Simulation summary

Formula; Space group; System; Functional; Remark; Result; observed
C2SiTa; #156; N_C (site 4 of 6), 1 in every 18 substituted; DFT (PBE); -; "lattice constant a 3.200 Å; lattice constant c 16.74 Å; mean distance from the doped site to its 4 nearest neighbours 1.995 Å; change in volume per atom -0.576 %"; -
AlGaO3; #161; Ti_Ga, 1 in every 8 substituted; DFT (PBE); -; "lattice constant a 4.950 Å; lattice constant c 13.36 Å; mean distance from the doped site to its 6 nearest neighbours 2.051 Å; change in volume per atom 0.699 %"; -
BaO6SbSrV; #216; La_Sr, 1 in every 4 substituted; DFT (PBE); -; "net spin moment of the cell 9.002 μB; largest spin moment on one atom 1.948 μB"; -
Y2Sc3In2N7; Imm2; Pb substituting for In (site 1 of 2), 1 in 4; DFT (PBE); doubtful: the moment doesn't fit the electron count, so bands are partly filled on this k-mesh; "net spin moment of the cell 0.525 μB; largest spin moment on one atom 0.063 μB"; -
half-Heusler lithium zinc nitride; -; -; DFT (PBE); -; lattice constant a 4.926 Å; a = 4.877 Å (fluorite type)
TiW2(001) surface; #12; film thickness 9.0 Å; PET-OMat-S (machine-learned potential); -; surface energy 2.6 J/m2; -
YbSi; Cmcm; (001) surface, 9.6 Å film; r2SCAN+rVV10; -; density of states within about 0.2 eV of the Fermi level 0.242 states/eV per atom; -
magnesium metagermanate (MgGeO3); #12; -; rigid-ion Morse (force field); -; bulk modulus 124 GPa; MgGeO3 (ilmenite, R-3): bulk modulus = 195 GPa
Mo3NaSe3(0001) surface; #176; film thickness 8.9 Å; DFT (PBEsol); -; electron affinity 4.5 eV; -
GeNiPd2PtSi3; #6; -; DFT (PBE); -; volume 15 Å³/atom; -
GaSeTeTl; #160; two-dimensional crystal, 1L nanosheet; DFT-LDA; doubtful; work function 4.7 eV; -
AlBN2; -; two-dimensional crystal; DFT (PBEsol); -; electron affinity 2.0 eV; -